{"compound": "Ti3MoSi2C6", "space_group": "C2", "system": "neutral Si vacancy, 36-atom cell", "method": "DFT-PBEsol", "remark": "doubtful: the average over energy may be far from the value at the Fermi level itself, and can even change the other way", "density of states within about 0.4 eV of the Fermi energy [states/eV per atom]": 0.294}
{"compound": "ordered W0.6Mo0.4 (0 0 1) surface", "space_group": "C2/m", "system": "14.9 Å film", "method": "rev-vdW-DF2", "remark": "doubtful: it includes the strain energy of another functional's geometry", "specific surface energy [J m⁻²]": 3.68}
{"compound": "ZrTiTaN3", "space_group": "P3m1", "method": "DFT (LDA)", "density of states within about 0.4 eV of the Fermi energy [states/eV per atom]": 0.384}
{"compound": "GeSi11", "space_group": "Pmm2", "system": "neutral O_i center, 24-atom cell, Si-rich", "method": "DFT (LDA)", "remark": "doubtful: it includes the strain energy of another functional's geometry", "formation energy E_f [eV]": -3.26}
{"compound": "MnNbAs2", "space_group": "P-3m1", "method": "DFT-PBEsol", "unit-cell parameter a [Å]": 3.421, "c [Å]": 6.262, "D_calc [g/cm³]": 7.788, "average nearest-neighbor distance [Å]": 2.475, "min. internuclear distance [Å]": 2.427}
{"compound": "w-BN", "space_group": "P63mc", "system": "(11-20) surface, 7.7 Å film", "method": "DFT-PBE", "specific surface energy [J m⁻²]": 2.17}
{"compound": "Ti5C2N3", "space_group": "C2/m", "method": "DFT-PBEsol", "unit-cell parameter a [Å]": 9.951, "unit-cell parameter b [Å]": 2.997, "c [Å]": 7.344}
{"compound": "AsFe2SbO6", "space_group": "R3m", "system": "neutral V_Fe center (6-fold site), 30-atom cell", "method": "DFT-PBE", "remark": "doubtful: the moment doesn't fit the electron count, so bands are partly filled on this k-mesh", "total spin moment ms of the cell [μ_B]": 1.776, "maximum site-projected spin moment [μ_B]": 3.734}
{"compound": "Cr3AlO4Cl4", "system": "two-dimensional (2D) nanosheet", "method": "DFT-PBE", "maximum site-projected spin moment [μ_B]": 3.087}
{"compound": "CoAl6", "space_group": "C2/m", "system": "(001) surface, 12.7 Å film", "method": "DFT (r2SCAN)", "remark": "doubtful: it includes the strain energy of another functional's geometry", "specific surface energy [J m⁻²]": 1.03}
{"compound": "PtAs2", "space_group": "P-3m1", "system": "neutral V_Pt center, 27-atom cell, As-rich", "method": "r²SCAN+rVV10", "remark": "doubtful: it includes the strain energy of another functional's geometry", "formation energy E_f [eV]": 0.84}
{"compound": "FeCo2Ni2 (1 0 0) surface", "space_group": "C2/m", "system": "7.1 Å film", "method": "DFT-PBE", "magnetic moment per atom [Bohr magnetons per atom]": 1.52}
{"compound": "ScGe2SbTe5", "space_group": "P3m1", "method": "DFT (r2SCAN)", "calculated largest Eg near the Fermi energy [eV]": 0.422, "calculated HOMO-LUMO energy gap ΔEHL [eV]": 0.422}
{"compound": "ordered PbS0.5Se0.5 (11-20) surface", "space_group": "R-3m", "system": "8.5 Å film", "method": "DFT (r2SCAN)", "remark": "doubtful: it includes the strain energy of another functional's geometry", "specific surface energy [J m⁻²]": 0.32}
{"compound": "NbWS2Se2", "system": "As_Se center (next to 2 Nb and 1 W) in a sheet, under +1.6% of biaxial strain in its plane, 12.5% As", "method": "DFT-PBEsol", "density of states within about 0.4 eV of the Fermi energy [states/eV per atom]": 0.487}
{"compound": "ordered In0.5Ga0.5Sb0.5As0.5", "space_group": "Pm", "method": "DFT-PBE", "excess enthalpy over a mechanical mixture of R3m InGaSb2 and R3m InGaAs2 [meV atom⁻¹]": 24.72}
{"compound": "HfSiC2 (11-20) surface", "space_group": "P3m1", "system": "5.0 Å film", "method": "WC", "remark": "doubtful: it includes the strain energy of another functional's geometry", "specific surface energy [J m⁻²]": 1.93}
{"compound": "NaIn2", "space_group": "P6/mmm", "system": "neutral B interstitial, 36-atom cell, Na-rich", "method": "DFT-PBE", "remark": "doubtful", "formation energy E_f [eV]": 2.28}
{"compound": "NaAgSc2Te3Se", "space_group": "P4/mmm", "method": "DFT (r2SCAN)", "formation enthalpy [eV/atom]": -1.08}
{"compound": "hawleyite (CdS)", "experiment": "a = 5.832 Å (X-ray diffraction), density = 4.82 g/cm³ (cubic)", "method": "DFT (r2SCAN)", "unit-cell parameter a [Å]": 5.878, "D_calc [g/cm³]": 4.725, "average nearest-neighbor distance [Å]": 2.545, "mean separation ⟨d⟩ between sulfur and its 4 closest neighbors [Å]": 2.545}
{"compound": "α-GaF3", "system": "S_F center, 16.7% S", "method": "DFT-PBE", "total spin moment ms of the cell [μ_B]": 1, "maximum site-projected spin moment [μ_B]": 0.949}
{"compound": "ordered In0.5Ga0.5Se0.5Te0.5", "space_group": "R3m", "system": "two-dimensional (2D) nanosheet, 2 layers", "method": "hybrid DFT (HSE06)", "calculated electronic band gap [eV]": 0.93}
{"compound": "TaZrN", "space_group": "P31m", "method": "DFT (r2SCAN)", "density of states within about 0.4 eV of the Fermi energy [states/eV per atom]": 0.407}
{"compound": "In2Ga4PSb5", "space_group": "Pm", "system": "Cd_In center (next to 4 Sb), 1 in 4", "method": "DFT-PBE", "density of states within about 0.4 eV of the Fermi energy [states/eV per atom]": 0.158}